ilmenite cadmium metastannate | GLLB-SC | electron effective mass m* 0.25 mₑ
CdCuO2 in P3m1, #156, under uniaxial strain of +1.6% in the [0001] direction | RPBE+D3 | electronic DOS in a window of about ±0.2 eV centered on the Fermi energy 0.618 states/eV per atom | spin polarization near EF -35.18 % | max. atomic spin moment ms 0.490 μB
D03 Fe3Ga in Fm-3m, #225 | r²SCAN | electronic DOS in a window of about ±0.2 eV centered on the Fermi energy 0.950 states/eV per atom | Fermi-surface average of vF 2.894 10⁵ m/s | spin polarization near EF -65.37 % | max. atomic spin moment ms 2.666 μB; vs experiment: ordered moment 1.7 μB (for Fe)
LuInGa2O6 in R3, #146 | HSE03 | computed E_gap 3.57 eV
wolframite nickel(II) tungstate, under uniaxial strain of -1.2% in the [001] direction | PET-OMat-S (machine-learned potential) | V/N 11.2 Å³/atom; vs experiment: unstrained NiWO4 (P2/c): volume 10.65 Å³/atom (diffraction)
Mn2Ag5O6 in P-31m, #162 | PBE+U | lattice parameter a 5.626 Å | length of lattice vector c 6.236 Å
orthorhombic GeS in Pnma | rev-vdW-DF2 | computed E_gap 1.07 eV; vs experiment: band gap 1.65 eV (orthorhombic, direct)
rock-salt lithium chloride | r²SCAN+D4 | formation energy from the elements -2.12 eV atom⁻¹; vs experiment: formation enthalpy -408.5 kJ/mol (compiled standard enthalpy)